Simulation summary

Q: What does rVV10 give for orthorhombic Ge₂Te (space group #63)?
A: The density is 5.14 g/cm³, the energy above competing phases is 88 meV/atom and the states at Fermi level is 0.19 per eV per atom.

Q: What does r2SCAN give for cubic NiTc₃ (space group #221)?
A: The net moment is 0.00 μB/atom.

Q: What does HSE06 give for CaThV2O8 (space group I-4m2)?
A: The computed band gap is 4.56 eV.

Q: What does r2SCAN give for orthorhombic Co₅LaP₃ (space group #63)?
A: The volume is 13.1 Å³/atom.

Q: What does r2SCAN give for O at an interstitial site in orthorhombic Al₄Co (space group #65)?
A: The volume that one added O atom takes up is 10.8 Å³ and the change of the cell's net moment with one O atom added is 0.00 μB.

As measured, SrTa2O6 (Pnma) has a band gap of 4.4 eV (orthorhombic).
Task: estimate the G0W0 from r2SCAN result for SrTa2O6 (space group Pnma) (start: r²SCAN).
Answer: least direct gap by G0W0 from r2SCAN 5.31 eV and excess of the least direct gap over the band gap by G0W0 from r2SCAN 0.00 eV

Q: What does r2SCAN+rVV10, against HSE06's band edges give for a Cr-on-Si substitution in monoclinic silicon(IV) selenide (space group #14)?
A: The defect's donor level, below the conduction-band bottom is 2.84 eV, the defect's acceptor level, above the valence-band top is 1.56 eV, the defect's deepest level, from the nearer band edge is 1.56 eV, the peak of the defect's emission is 1.29 eV and the defect's classical barrier to capture is 1.05 eV.

Q: What does r2SCAN+rVV10 give for orthorhombic BaSbTe₃ (space group #19)?
A: The bulk modulus is 28 GPa.

Experimentally, Cu3AsSe4 (I-42m) has a formation enthalpy of -146.3 kJ/mol (powder, 298 K, EMF).
Q: What does r2SCAN+rVV10 give for famatinite-type Cu₃AsSe₄?
A: The energy of formation is -0.18 eV/atom.

Task: estimate the r2SCAN+rVV10 result for cubic Nb₆Ba₄O₁₉ (space group #197).
Answer: energy of formation -3.15 eV/atom

Task: estimate the r2SCAN result for MgAgAs-type SnAuTm (remark: 4f moments left out).
Answer: net moment 0.00 μB/atom

Task: estimate the HSE06 result for monoclinic TiDyO₃Cl (space group #12) (remark: 4f levels left out).
Answer: computed band gap 4.92 eV

Task: estimate the the study of doping limits (r2SCAN+rVV10, against HSE06's band edges) result for Al4Bi3As (space group I-42m).
Answer: n-type doping limit below the conduction-band bottom -0.44 eV and p-type doping limit above the valence-band top -0.37 eV

Q: What does r2SCAN give for a (10-12)-oriented surface of hexagonal PdSrSi (space group #194)?
A: The surface energy is 0.83 J/m2.

Q: What does r2SCAN give for a (0001)-oriented surface of hexagonal Fe₂Mn₃Si₃ (space group #193)?
A: The adsorption energy of H by r2SCAN is -0.75 eV, the adsorption energy of N by r2SCAN is -0.45 eV and the adsorption energy of H less that of N by r2SCAN is -0.30 eV.

Q: What does r2SCAN give for the (201) surface of Hf3As (space group C2/c)?
A: The surface energy is 1.98 J/m2.

Task: estimate the PBEsol result for hexagonal AlIr₃Pr₂ (space group #194).
Answer: shear modulus 66 GPa and Young's modulus 175 GPa

Q: What does the study of a defect (r2SCAN, against HSE06's band edges) give for Ni on Si's site in Ag2CdSiTeS3 (space group Cm)?
A: The defect's formation energy in mid-gap, under the growth that favours it is 0.89 eV.

Q: What does r2SCAN give for BaAg12 (space group I4/mmm)?
A: The net moment is 0.00 μB/atom.

Q: What does r2SCAN+rVV10 give for LiCa4Ag3 (space group Pmm2)?
A: The volume is 27.2 Å³/atom.

Q: What does HSE06 give for rhombohedral TiNa₂TeO₆ (space group #146)?
A: The volume is 12.4 Å³/atom.

Q: What does r2SCAN give for a (111)-oriented surface of orthorhombic Ta₁₆Mg₇BiO₄₈ (space group #69)?
A: The surface energy is 1.15 J/m2.

Q: What does r2SCAN+rVV10 give for a (001)-oriented surface of orthorhombic Al₉Ni₂Mg₃ (space group #71) (no spin)?
A: The surface energy is 1.08 J/m2.

Q: What does r2SCAN+rVV10 give for monoclinic Bi₁₆Al₃₁VSb₁₆ (space group #5)?
A: The volume is 30.5 Å³/atom.